First-principles data

| Compound | Symmetry | Case | Theory | Remark | Result | expt. |
|---|---|---|---|---|---|---|
| CaC$_2$ | I4/mmm | compare: mixture | DFT (LDA) | - | volume in LDA 14.77 Å³ per atom; formation energy in LDA 0.080 eV per atom | formation enthalpy = -59.8 kJ/mol (C11, 298 K); CaC2 (P-1): volume = 16.32 Å³/atom (diffraction) |
| ZnGaPO | P21 | - | r2SCAN+rVV10 | - | formation energy -1.05 eV/atom | - |
| MgAl$_2$O$_4$ spinel(311) surface | - | - | DFT-r2SCAN | may be polar | surface energy 2.04 J/m2 | MgAl2O4 (spinel, Fd-3m): mean surface energy = 1.8 J/m² (surface enthalpy, average over faces, derived indirectly, oxide melt solution calorimetry) |
| SnV$_2$O$_5$ | Cc | - | r2SCAN+U+rVV10 | - | largest atomic moment 1.50 μB; magnetisation 0.00 T; lead of parallel spins over the best other order -7 meV per magnetic atom | - |
| Ca$_2$Cu$_5$N$_3$ | Amm2 | - | DFT-r2SCAN | - | volume 15.3 Å³/atom | - |
| MnAuSi$_2$ | P4/mmm | - | DFT-r2SCAN | - | net magnetic moment 0.07 μB/atom | - |
| LiFeSe$_2$ | P$\bar{4}$2m | - | r2SCAN+rVV10 | - | formation energy -0.75 eV/atom | - |
| NiCuAg$_3$ | Pbcm | - | DFT-r2SCAN | - | density 10.00 g/cm³; energy above competing phases 25 meV/atom; cohesive energy 3.41 eV/atom; states at Fermi level 0.49 per eV per atom | - |
| CoAl$_2$Si | Cmc2$_1$ | - | DFT-r2SCAN | - | volume 13.4 Å³/atom | - |
| AlN$_3$ | C2 | - | DFT-r2SCAN | - | net magnetic moment 0.00 μB/atom | - |
| Sn$_2$VO$_6$ | C2/m | - | r2SCAN+U+rVV10 | - | formation energy -1.88 eV/atom | - |
| CuPtS2 | P-4m2 | - | r2SCAN+rVV10 | - | net magnetic moment 0.00 μB/atom | - |